[r²SCAN+D3(BJ)] InS (space group R-3m): volume = 27 Å³ per atom; vs experiment: InS (Pnnm): volume 23.29 Å³/atom (diffraction)